## magnesium germanium nitride [P3m1]
PBEsol results
elastic stiffness constant C$_{33}$: 276.8 GPa
elastic stiffness constant C$_{44}$: 54.61 GPa
isotropic Poisson ratio (VRH): 0.279
polycrystalline longitudinal sound velocity: 7.340 km/s
transverse elastic wave velocity in the polycrystal: 4.066 km/s
θ$_{D}$^el: 589.4 K

## MoRu$_{3}$Al$_{2}$ [P4/mmm]
PBEsol results
elastic stiffness constant C$_{33}$: 353.1 GPa
elastic stiffness constant C$_{44}$: 135.9 GPa
isotropic Poisson ratio (VRH): 0.304
polycrystalline longitudinal sound velocity: 6.500 km/s
transverse elastic wave velocity in the polycrystal: 3.452 km/s
θ$_{D}$^el: 481.1 K

## MoTaSe4 [P-6m2]
rVV10 results
elastic stiffness constant C$_{33}$: 56.31 GPa
elastic stiffness constant C$_{44}$: 10.00 GPa
isotropic Poisson ratio (VRH): 0.273

## MgTiAu$_{2}$ [P6$_{3}$/mmc]
PBEsol results
elastic stiffness constant C$_{33}$: 284.2 GPa
elastic stiffness constant C$_{44}$: 20.76 GPa
isotropic Poisson ratio (VRH): 0.343
polycrystalline longitudinal sound velocity: 4.107 km/s
transverse elastic wave velocity in the polycrystal: 2.008 km/s
θ$_{D}$^el: 257.6 K

## hcp calcium
PBEsol results
elastic stiffness constant C$_{33}$: 40.94 GPa
elastic stiffness constant C$_{44}$: 8.23 GPa
highest Gamma-point phonon wavenumber of the calculated cell: 159.8 cm-1
polycrystalline longitudinal sound velocity: 4.296 km/s
transverse elastic wave velocity in the polycrystal: 2.353 km/s
θ$_{D}$^el: 226.9 K
measured: Ca (Fm-3m): transverse speed of sound 2.49 km/s; Ca (phase not stated): Debye temperature 226 K (22 to 62 K, calorimetric, fit over the temperature range); Ca (α (Cu type, fcc), Fm-3m): longitudinal speed of sound 4180 m/s

## NiCuAl$_{2}$ [R3m]
PBEsol results
elastic stiffness constant C$_{33}$: 299.9 GPa
elastic stiffness constant C$_{44}$: 66.79 GPa
polarization-averaged intraband plasma energy: 5.890 eV
Drude ħω_p (ab-plane component): 5.306 eV
Drude plasma energy ħω_p along the c axis: 6.911 eV
ρ$_{0λ}$ averaged over transport directions: 10.65 10⁻¹⁶ Ω m²

## MgIr$_{2}$Ga [P4/mmm]
r2SCAN results
elastic stiffness constant C$_{33}$: 327.5 GPa
elastic stiffness constant C$_{44}$: 119.4 GPa
isotropic Poisson ratio (VRH): 0.278
polycrystalline longitudinal sound velocity: 4.991 km/s
transverse elastic wave velocity in the polycrystal: 2.767 km/s
θ$_{D}$^el: 380.3 K

## Ta6WPt [I4/mmm]
PBEsol results
elastic stiffness constant C$_{33}$: 311.9 GPa
elastic stiffness constant C$_{44}$: 117.0 GPa
isotropic Poisson ratio (VRH): 0.327
polycrystalline longitudinal sound velocity: 4.495 km/s
transverse elastic wave velocity in the polycrystal: 2.278 km/s
θ$_{D}$^el: 295.7 K

## MnAg$_{2}$ [P4/nmm]
r2SCAN results
remark: not the ground state
elastic stiffness constant C$_{33}$: 77.42 GPa
elastic stiffness constant C$_{44}$: 51.16 GPa
maximum local spin moment: 3.785 μB
isotropic Poisson ratio (VRH): 0.289
polycrystalline longitudinal sound velocity: 3.562 km/s
transverse elastic wave velocity in the polycrystal: 1.941 km/s

## CuScCl4 [I-4]
PBEsol results
elastic stiffness constant C$_{33}$: 13.96 GPa
elastic stiffness constant C$_{44}$: 6.70 GPa
polycrystalline longitudinal sound velocity: 2.115 km/s
transverse elastic wave velocity in the polycrystal: 1.306 km/s
θ$_{D}$^el: 144.0 K

## TaAgGa2 [P4/mmm]
PBEsol results
elastic stiffness constant C$_{33}$: 214.1 GPa
elastic stiffness constant C$_{44}$: 60.34 GPa
isotropic Poisson ratio (VRH): 0.329
polycrystalline longitudinal sound velocity: 4.477 km/s
transverse elastic wave velocity in the polycrystal: 2.259 km/s
θ$_{D}$^el: 300.5 K

## BaCu$_{2}$O$_{4}$ [I4$_{1}$/a]
PBEsol results
elastic stiffness constant C$_{33}$: 263.2 GPa
elastic stiffness constant C$_{44}$: 31.03 GPa
isotropic Poisson ratio (VRH): 0.372
polycrystalline longitudinal sound velocity: 5.105 km/s
transverse elastic wave velocity in the polycrystal: 2.305 km/s
θ$_{D}$^el: 328.5 K

## BaInAl [I4/mmm]
PBEsol results
elastic stiffness constant C$_{33}$: 52.15 GPa
elastic stiffness constant C$_{44}$: 16.53 GPa
isotropic Poisson ratio (VRH): 0.218
polycrystalline longitudinal sound velocity: 3.287 km/s
transverse elastic wave velocity in the polycrystal: 1.973 km/s
θ$_{D}$^el: 208.4 K

## Sn2SSe2Te [P3m1]
rVV10 results
elastic stiffness constant C$_{33}$: 30.70 GPa
elastic stiffness constant C$_{44}$: 7.61 GPa
isotropic Poisson ratio (VRH): 0.331

## W$_{2}$TiMoTe$_{8}$ [P3m1]
rVV10 results
elastic stiffness constant C$_{33}$: 47.10 GPa
elastic stiffness constant C$_{44}$: 13.97 GPa
isotropic Poisson ratio (VRH): 0.255

## WPd$_{3}$In$_{2}$ [P4/mmm]
PBEsol results
elastic stiffness constant C$_{33}$: 208.0 GPa
elastic stiffness constant C$_{44}$: 72.74 GPa
isotropic Poisson ratio (VRH): 0.360
polycrystalline longitudinal sound velocity: 4.435 km/s
transverse elastic wave velocity in the polycrystal: 2.073 km/s
θ$_{D}$^el: 274.3 K

## Ba$_{2}$IrAgC [P4/mmm]
PBEsol results
elastic stiffness constant C$_{33}$: 312.8 GPa
elastic stiffness constant C$_{44}$: 10.44 GPa
polarization-averaged intraband plasma energy: 4.012 eV
Drude ħω_p (ab-plane component): 2.590 eV
Drude plasma energy ħω_p along the c axis: 5.905 eV
ρ$_{0λ}$ averaged over transport directions: 18.24 10⁻¹⁶ Ω m²

## Mg$_{2}$Cu$_{3}$P [R$\bar{3}$m]
PBEsol results
elastic stiffness constant C$_{33}$: 198.3 GPa
elastic stiffness constant C$_{44}$: 50.64 GPa
isotropic Poisson ratio (VRH): 0.265
polycrystalline longitudinal sound velocity: 5.806 km/s
transverse elastic wave velocity in the polycrystal: 3.284 km/s
θ$_{D}$^el: 453.6 K

## HfZr3Nb4N4 [I4mm]
PBEsol results
elastic stiffness constant C$_{33}$: 399.2 GPa
elastic stiffness constant C$_{44}$: 97.63 GPa
isotropic Poisson ratio (VRH): 0.294
polycrystalline longitudinal sound velocity: 6.402 km/s
transverse elastic wave velocity in the polycrystal: 3.456 km/s
θ$_{D}$^el: 476.0 K

## CuZr$_{2}$As$_{3}$ [P$\bar{4}$m2]
PBEsol results
elastic stiffness constant C$_{33}$: 195.9 GPa
elastic stiffness constant C$_{44}$: 30.69 GPa
isotropic Poisson ratio (VRH): 0.316
polycrystalline longitudinal sound velocity: 5.162 km/s
transverse elastic wave velocity in the polycrystal: 2.676 km/s
θ$_{D}$^el: 341.2 K

## BaMgAl3 [I-4m2]
HISS results
elastic stiffness constant C$_{33}$: 95.34 GPa
elastic stiffness constant C$_{44}$: 51.75 GPa
isotropic Poisson ratio (VRH): 0.181
polycrystalline longitudinal sound velocity: 5.627 km/s
transverse elastic wave velocity in the polycrystal: 3.511 km/s
θ$_{D}$^el: 393.9 K

## PtZn$_{2}$Si [P6$_{3}$/mmc]
PBEsol results
elastic stiffness constant C$_{33}$: 267.0 GPa
elastic stiffness constant C$_{44}$: 30.19 GPa
isotropic Poisson ratio (VRH): 0.385
polycrystalline longitudinal sound velocity: 4.466 km/s
transverse elastic wave velocity in the polycrystal: 1.929 km/s
θ$_{D}$^el: 263.9 K

## Mg$_{2}$LaTaO$_{6}$ [R$\bar{3}$]
CAM-B3LYP results
elastic stiffness constant C$_{33}$: 291.0 GPa
elastic stiffness constant C$_{44}$: 76.48 GPa
isotropic Poisson ratio (VRH): 0.278
polycrystalline longitudinal sound velocity: 6.816 km/s
transverse elastic wave velocity in the polycrystal: 3.777 km/s
θ$_{D}$^el: 534.9 K

## Mg$_{2}$NiAu$_{3}$ [R$\bar{3}$m]
PBEsol results
elastic stiffness constant C$_{33}$: 175.2 GPa
elastic stiffness constant C$_{44}$: 27.56 GPa
isotropic Poisson ratio (VRH): 0.362
polycrystalline longitudinal sound velocity: 3.896 km/s
transverse elastic wave velocity in the polycrystal: 1.810 km/s
θ$_{D}$^el: 235.1 K